- Cs2BaMnBr6 (P-3m1), keeping the Cs2SrMnBr6 lattice: DFT (LDA) net spin moment 0.50 μ_B/atom
- Ti3AuN (Pm-3m), biaxially strained by +3% in the (001) plane: r2SCAN+SOC net spin moment 0.22 μ_B/atom
- VZrS3Te (P3m1): BLYP+SOC net spin moment 0.19 μ_B/atom
- MnGe2SeTe2 (P3m1): hybrid DFT (HSE06) (remark: not the ground state) net spin moment 0.83 μ_B/atom
- Mg2EuAs2 (P-3m1), -0.5% biaxial strain in the (0001) plane: DFT-PBEsol net spin moment 1.40 μ_B/atom
- YTiBr6 (R3): DFT (r2SCAN) net spin moment 0.12 μ_B/atom
- EuSn2 (P-3m1): vdW-DF-cx+U net spin moment 2.34 μ_B/atom
- Ti2GaAl (Fm-3m), on the lattice of Sc2GaAl: WC net spin moment 0.11 μ_B/atom
- Ti3NbMoGe3 (P4mm): DFT (r2SCAN) net spin moment 0.21 μ_B/atom
- MnS (Cmc2_1), keeping the MnSe lattice: PBEsol+U net spin moment 0.00 μ_B/atom
- RhCu2 (Fd-3m): MS2 net spin moment 0.20 μ_B/atom
- CuSnO3 (Pmma): DFT (LDA) net spin moment 0.16 μ_B/atom
- Rb2CrF5 (P4/mmm), (001) in-plane biaxial strain of +4.5%, no out-of-plane cell relaxation: DFT (r2SCAN) net spin moment 0.00 μ_B/atom
- Ba2RuCdO6 (C2/m): DFT-PBEsol net spin moment 0.20 μ_B/atom
- ZrIrCoAl (F-43m): vdW-DF-cx net spin moment 0.25 μ_B/atom
- ZrTaFeAl3 (R3m): WC net spin moment 0.32 μ_B/atom
- alpha-NaFeO2: LAK (remark: not the ground state) net spin moment 1.25 μ_B/atom [observed: saturation moment per atom = 1.25 μB (in a saturating field, pulsed-field magnetization to 25 T)]
- TiPd3Zn2 (P4/mmm): DFT (LDA) net spin moment 0.00 μ_B/atom
- Sr2TiRuO6 (I4/m), at 20 GPa: hybrid DFT (HSE06) net spin moment 0.20 μ_B/atom
- Cr3Co6In2Ga (Immm): DFT-PBEsol net spin moment 0.77 μ_B/atom
- GdYIr3Ga (R3m), P = 4 GPa: DFT (r2SCAN) net spin moment 1.19 μ_B/atom
- CaOsRuO6 (P312), keeping the SrOsRuO6 lattice: DFT-PBEsol (remark: doubtful) net spin moment 0.00 μ_B/atom
- ThCr2Si2-type GdIr2Si2: mBEEF net spin moment 0.00 μ_B/atom
- NiWF6 (R-3): hybrid DFT (HSE06) net spin moment 0.00 μ_B/atom
- MnNi7 (Fm-3m), (001) in-plane biaxial strain of -2.25%, no out-of-plane cell relaxation: r2SCAN+rVV10 net spin moment 1.02 μ_B/atom
- Pt4Ni (C2/m): hybrid DFT (HSE06) (remark: doubtful: the cell isn't fully relaxed) net spin moment 0.60 μ_B/atom
- Al3W2V (P4/mmm), keeping the Ta3W2V lattice: DFT (r2SCAN) net spin moment 0.56 μ_B/atom
- Sc3CoNiPt (I4/mmm): BEEF-vdW net spin moment 0.09 μ_B/atom
- ordered Fe3Sn0.5Si0.5 (P4/mmm): DFT (r2SCAN) (remark: doubtful: it relaxed to a cell whose proportions differ from the given one's by over 8%) net spin moment 1.86 μ_B/atom
- V2TiWS8 (Pmm2): r2SCAN+D3(BJ) net spin moment 0.14 μ_B/atom
- FeCoNi2 (P4/mmm), biaxially strained by -1% in the (001) plane: DFT (LDA) net spin moment 1.28 μ_B/atom
- NiPt (R-3m), biaxially strained by +1.5% in the (10-10) plane: DFT (r2SCAN) net spin moment 0.57 μ_B/atom [observed: unstrained NiPt (disordered, Fm-3m): saturation moment per atom = 0.25 μB (disordered, vibrating sample magnetometer)]